Simulation summary

Rh2Pt (100) (space group I4/mmm), film 8.1 angstroms in thickness | r²SCAN+SOC | density of electronic states g(E) within roughly 0.2 eV on either side of the Fermi level 1.650 states/eV per atom
Y3Rh2Sn (110) (space group P4/mmm), film 9.5 angstroms in thickness | mBEEF | density of electronic states g(E) within roughly 0.2 eV on either side of the Fermi level 0.719 states/eV per atom
MnAu2Zn, (110) film, thickness ≈ 9 Å, Pt substituted for the outermost Au | AM05 | density of electronic states g(E) within roughly 0.2 eV on either side of the Fermi level 0.474 states/eV per atom | spin polarisation in the vicinity of the Fermi level -21.24 % | largest single-site spin moment (m_max) 4.162 μB
Fe2Pt2Pd5 (010) (space group C2/m), film 5.7 angstroms in thickness | r2SCAN meta-GGA | density of electronic states g(E) within roughly 0.2 eV on either side of the Fermi level 0.820 states/eV per atom | spin polarisation in the vicinity of the Fermi level -39.82 % | largest single-site spin moment (m_max) 3.599 μB
NbMo2Al8, (100) film, about 14 Å thick (on the ordered crystal's own axes), with Co for the outermost Al | r2SCAN meta-GGA (remark: doubtful: the cell isn't fully relaxed) | density of electronic states g(E) within roughly 0.2 eV on either side of the Fermi level 0.369 states/eV per atom | spin polarisation in the vicinity of the Fermi level -1.36 % | largest single-site spin moment (m_max) 1.842 μB
Co2Pd2Ni3 (100) (space group Imm2), film 5.1 angstroms in thickness | DFT (PBEsol) | density of electronic states g(E) within roughly 0.2 eV on either side of the Fermi level 1.462 states/eV per atom | spin polarisation in the vicinity of the Fermi level -79.82 % | largest single-site spin moment (m_max) 2.075 μB
BaSn3, (0001) film, thickness ≈ 8 Å, Pb substituted for the outermost Sn | DFT-LDA (remark: doubtful) | density of electronic states g(E) within roughly 0.2 eV on either side of the Fermi level 0.717 states/eV per atom
Sc3Mo4 (space group I4/mmm), (101) surface, 9.4 Å film | optB88-vdW | density of electronic states g(E) within roughly 0.2 eV on either side of the Fermi level 1.333 states/eV per atom
BaIrRhB2 (100) (space group I-4m2), film 5.8 angstroms in thickness | r²SCAN+SOC | density of electronic states g(E) within roughly 0.2 eV on either side of the Fermi level 0.409 states/eV per atom
MgRuAs (space group P-62m) | rMS-RPBEl | density of electronic states g(E) within roughly 0.2 eV on either side of the Fermi level 0.370 states/eV per atom
PrRuGe (space group P4/nmm) | BEEF-vdW | density of electronic states g(E) within roughly 0.2 eV on either side of the Fermi level 1.857 states/eV per atom | spin polarisation in the vicinity of the Fermi level 63.96 % | largest single-site spin moment (m_max) 2.165 μB [measured: ordered moment = 2.39 μB (for Pr, neutron diffraction)]
CaAu2AgAl2 (space group P-3m1), (11-20) surface, 8.9 Å film | HSE06 hybrid DFT | density of electronic states g(E) within roughly 0.2 eV on either side of the Fermi level 0.345 states/eV per atom
Ta3W2Ru (101) (space group P4/mmm), film 12.1 angstroms in thickness | HISS+SOC | density of electronic states g(E) within roughly 0.2 eV on either side of the Fermi level 0.424 states/eV per atom
CaRuCoSi2 (space group I-4m2) | BLYP | density of electronic states g(E) within roughly 0.2 eV on either side of the Fermi level 0.541 states/eV per atom
Hf2CN (space group P4/nmm), (110) surface, 9.1 Å film | DFT (PBEsol) | density of electronic states g(E) within roughly 0.2 eV on either side of the Fermi level 0.144 states/eV per atom
CsCo2S2 (100) (space group I4/mmm), film 5.6 angstroms in thickness | DFT (PBEsol) | density of electronic states g(E) within roughly 0.2 eV on either side of the Fermi level 0.671 states/eV per atom | largest single-site spin moment (m_max) 0.002 μB
TaRuRhGe (space group I-4m2), (100) surface, 6.0 Å film | BEEF-vdW | density of electronic states g(E) within roughly 0.2 eV on either side of the Fermi level 0.816 states/eV per atom
NbF4 (space group I4/mmm), sheet, 2-layer-thick film | optPBE-vdW (remark: doubtful: the average over energy may be far from the value at the Fermi level itself, and can even change the other way) | density of electronic states g(E) within roughly 0.2 eV on either side of the Fermi level 0.522 states/eV per atom
HfNb2Ga2 (space group P4/mbm), (100) surface, 7.0 Å film | vdW-DF-C09 | density of electronic states g(E) within roughly 0.2 eV on either side of the Fermi level 1.205 states/eV per atom
Ni4ZnO5 (100) (space group C2/m), film 12.8 angstroms in thickness | DFT (PBEsol) (remark: not the ground state; doubtful: the cells may be in different spin or electronic states, so their differences needn't come from the stated change) | density of electronic states g(E) within roughly 0.2 eV on either side of the Fermi level 0.309 states/eV per atom
VNi2Ge, (010) film, approximately 8 Å thick, indexed in the ordered unit cell, with Pt on the outermost Ni sites | HSE06 hybrid DFT | density of electronic states g(E) within roughly 0.2 eV on either side of the Fermi level 0.397 states/eV per atom
Nb4B2SnGe (11-20) (space group P-6m2), film 4.9 angstroms in thickness | HSE06 hybrid DFT (remark: doubtful) | density of electronic states g(E) within roughly 0.2 eV on either side of the Fermi level 0.315 states/eV per atom
SrBiAs (001) (space group Cmcm), film 4.3 angstroms in thickness | HSE06 hybrid DFT (remark: doubtful) | density of electronic states g(E) within roughly 0.2 eV on either side of the Fermi level 0.751 states/eV per atom
BaRh2Zn (space group R-3m) | HISS+SOC | density of electronic states g(E) within roughly 0.2 eV on either side of the Fermi level 0.306 states/eV per atom | average band velocity magnitude at E_F 6.122 10⁵ m/s